Calculated properties

MS0 run on MoMnPt4Al2 (P4mm) finished: net magnetic moment μ = 0.00 μB/atom
hybrid DFT (HSE06) run on B20 MnGe, +2% biaxial strain in the (111) plane finished: net magnetic moment μ = 1.44 μB/atom [expt.: unstrained MnGe (B20, P213): saturation moment per atom = 0.95 μB (in a saturating field, 5 K, approximate; field-induced technical saturation above about 13 T, helimagnet, magnetization curves)]
hybrid DFT (HSE06) run on trigonal Mn2RuC6N6 (P-31m) finished: net magnetic moment μ = 0.00 μB/atom
DFT-PBEsol run on hexagonal Rh3Co (P63/mmc) (remark: doubtful) finished: net magnetic moment μ = 0.81 μB/atom
WC run on Cr2NiAu (P4/mmm), +2.4% uniaxial strain along [110] finished: net magnetic moment μ = 0.00 μB/atom
BEEF-vdW run on Mn2FeAs (F-43m) (remark: doubtful) finished: net magnetic moment μ = 0.75 μB/atom
DFT (r2SCAN) run on tetragonal CrPt2Zn (P4/mmm) finished: net magnetic moment μ = 0.00 μB/atom
optB88-vdW run on rhombohedral OsTlBr6 (R-3m), +1.5% uniaxial strain along [11-20] finished: net magnetic moment μ = 0.00 μB/atom
DFT (r2SCAN) run on tetragonal Ti8CoPd3 (P4/mmm) finished: net magnetic moment μ = 0.05 μB/atom
DFT (r2SCAN) run on double perovskite BaNdMn2O6 finished: net magnetic moment μ = 1.00 μB/atom
DFT-PBEsol run on monoclinic LaV2O6 (C2/m) finished: net magnetic moment μ = 0.11 μB/atom
WC run on orthorhombic V2Pd3Pt3 (Fmmm) finished: net magnetic moment μ = 0.30 μB/atom
DFT (r2SCAN) run on Mn3Au5 (Cmmm), at 6 GPa finished: net magnetic moment μ = 1.64 μB/atom
WC run on L12 CrPt3 (Pm-3m), +1.5% biaxial strain in the (110) plane finished: net magnetic moment μ = 0.68 μB/atom [expt.: unstrained Cr0.25Pt0.75 (Pm-3m): saturation moment per atom = 0.63 μB (spontaneous magnetization)]
rSCAN run on ilmenite NiTiO3 (R-3) finished: net magnetic moment μ = 0.40 μB/atom [expt.: saturation moment per atom = 0.446 μB (in a saturating field, 1.5 K, pulsed-field magnetisation)]
HISS run on triclinic BiTl2FeO6 (P1), spins parallel finished: net magnetic moment μ = 0.50 μB/atom
DFT (r2SCAN) run on Co2FeSi (Fm-3m), +5.4% shear strain between [001] and [110] finished: net magnetic moment μ = 1.50 μB/atom [expt.: unstrained Co2FeSi (Fm-3m): saturation moment per atom = 1.45 μB (polycrystal, 4.2 K, SQUID magnetometry)]
LDA (VWN) run on AlB2-type CrB2, +3% biaxial strain in the (0001) plane, other dimensions held finished: net magnetic moment μ = 0.16 μB/atom
DFT-PBEsol run on triclinic Ti2VTe4 (P-1), +1.6% biaxial strain in the (001) plane finished: net magnetic moment μ = 0.00 μB/atom
hybrid DFT (HSE06) run on rhombohedral BaRuNi3O8 (R-3m) finished: net magnetic moment μ = 0.46 μB/atom
DFT (r2SCAN) run on rhombohedral Sc4PtCo2Ga (R-3m) finished: net magnetic moment μ = 0.20 μB/atom
DFT (r2SCAN) run on orthorhombic Fe2Pt2Ni3 (Cmmm), +1% uniaxial strain along [100] finished: net magnetic moment μ = 1.23 μB/atom
DFT (LDA) run on orthorhombic Ti3Co5 (Cmmm), +1% uniaxial strain along [001] finished: net magnetic moment μ = 0.00 μB/atom
r2SCAN+SOC run on tetragonal Hf4MnFe3 (P4/mmm) finished: net magnetic moment μ = 0.05 μB/atom
DFT (LDA) run on monoclinic Li4CrFe3O8 (P2/m), -2.4% biaxial strain in the (001) plane (remark: doubtful) finished: net magnetic moment μ = 0.61 μB/atom
DFT-PBEsol run on tetragonal FeCo5Al4 (P4/mmm), at 5 GPa finished: net magnetic moment μ = 0.51 μB/atom
DFT (r2SCAN) run on monoclinic LiLu2RuO6 (C2/m) finished: net magnetic moment μ = 0.30 μB/atom
LDA+U run on FeGaO3 (P63/mmc), spins up-up-down-down finished: net magnetic moment μ = 0.00 μB/atom [expt.: FeGaO3 (orthorhombic Pc2_1n, Pna21): saturation moment per atom = 0.09 μB (ceramic, 5 K, vibrating sample magnetometry)]
SCAN+rVV10 run on TiOsFeAl (F-43m) finished: net magnetic moment μ = 0.23 μB/atom
DFT-PBEsol run on tetragonal BaLaMn2S5 (P4/mmm), +0.75% biaxial strain in the (001) plane finished: net magnetic moment μ = 0.95 μB/atom
DFT-PBEsol run on tetragonal EuCo4P3 (P4/mmm), +2% biaxial strain in the (001) plane finished: net magnetic moment μ = 0.86 μB/atom
DFT (r2SCAN) run on tetragonal FePt3 (I4/mmm) (remark: not the ground state) finished: net magnetic moment μ = 0.00 μB/atom [expt.: FePt3 (disordered fcc, Fm-3m): saturation moment per atom = 1 μB (disordered by cold working, low temperature)]